Q: What does GGA-PBEsol give for Zn$_2$MgS$_2$Te (P3m1, no. 156) (remark: doubtful)?
A: The lowest optical phonon at the zone centre (negative if imaginary) is 44.53 cm⁻¹.

Q: What does GGA-PBEsol give for Mg$_7$Li (P-6m2, no. 187)?
A: The volume is 22.0 Å³/atom.

Measurements on SiO2 (P3221) find a volume of 12.55 Å³/atom (diffraction).
Q: What does r²SCAN give for β-cristobalite silica (I-42d, no. 122)?
A: The volume is 15.0 Å³/atom.

Q: What does GFN1-xTB (tight binding) give for Ge$_3$Si (P-4m2, no. 115) (+4.5% uniaxial strain along [001])?
A: The volume is 24.1 Å³/atom.

Task: estimate the DFT-LDA result for ZnMgSe$_2$ (P3m1, no. 156) (-1% biaxial strain in the (0001) plane).
Answer: mean electron effective mass 0.12 m_e

Task: estimate the GGA-PBEsol result for Ti$_3$CN$_2$ (I4/mmm, no. 139) (on the lattice of Zr3CN2).
Answer: mean distance to the nearest neighbour 2.153 Å and mean distance from the Ti site to its 6 nearest neighbours 2.297 Å

Measurements on CsBr (Pm-3m) find a Poisson's ratio of 0.257 (polycrystal, 300 K, Hill average computed from single-crystal elastic constants), a longitudinal speed of sound of 2.464 km/s (CsCl structure, polycrystal, derived from elastic constants and density, VRH average), a transverse speed of sound of 1.408 km/s (CsCl type, single crystal, 298 K, Hill average of single-crystal constants, ultrasonic pulse) and a Debye temperature of 145 K (single crystal, calorimetric, specific heat at 1.7-20 K).
Q: What does GGA-PBEsol give for CsCl-type CsBr (Pm-3m)?
A: The Poisson's ratio (Hill average) is 0.250, the longitudinal speed of sound in a polycrystal is 2.482 km/s, the transverse speed of sound in a polycrystal is 1.433 km/s and the elastic Debye temperature is 140.9 K.

Q: What does EAM (force field) give for CuAl (P63/mmc) (remark: doubtful: it relaxed to a cell whose proportions differ from the given one's by over 8%)?
A: The bulk modulus is 79 GPa.

Experiment gives Al (Fm-3m) at ambient pressure a bulk modulus of 72.2 GPa (isothermal).
Q: What does GGA-PBEsol give for Al (aluminum) (at 10 GPa)?
A: The bulk modulus is 125 GPa.

Q: What does PET-MAD-S 1.6 (machine-learned potential) give for TiZr2NbN4 (P-6m2)?
A: The elastic constant C44 is 151.5 GPa, the Poisson's ratio (Hill average) is 0.203, the longitudinal speed of sound in a polycrystal is 8.185 km/s, the transverse speed of sound in a polycrystal is 4.998 km/s and the elastic Debye temperature is 737.5 K.

Experiment gives TiO2 (I41/amd) an electron mass of 1 m_e (anatase, single crystal).
Task: estimate the r²SCAN result for anatase titanium dioxide.
Answer: mean electron effective mass 0.63 m_e

Experimentally, KF (Fm-3m) at ambient pressure has a band gap of 11.0 eV.
Q: What does GW (G₀W₀@PBE) give for rock-salt potassium fluoride (at 5 GPa)?
A: The theoretical smallest direct gap is 10.49 eV.